Simulation summary

According to GGA-PBEsol, ScIn2AlO6 [R3] (+2.4% isotropic strain within the (0001) plane) has a cell volume per atom of 11.6 Å3/atom. At the GGA-PBE level, B2 HfRu [Pm-3m] shows a density ρ of 13.55 g/cc, an average nearest-neighbor distance of 2.813 angstrom, a lattice parameter a of 3.248 angstrom and a ⟨dNN⟩ (Hf site, 8-fold coordination) of 2.813 angstrom. Experimentally, it has a = 3.225 Å (diffraction). According to PET-MAD-S 1.6+D3(BJ) (machine-learned potential), CdPtH6 [R-3m] has a Voigt–Reuss–Hill shear modulus of 13.44 GPa, a VRH Young's modulus of 33.42 GPa, an elastic stiffness c11 of 11.99 GPa, an elastic stiffness c12 of 2.63 GPa, an elastic stiffness c13 of 7.98 GPa and an elastic stiffness c33 of 263.0 GPa. According to rVV10, CdGe2Cl6 [P-3m1] (remark: without LO-TO splitting) has a highest-frequency Γ mode without LO–TO splitting of 254 cm-1.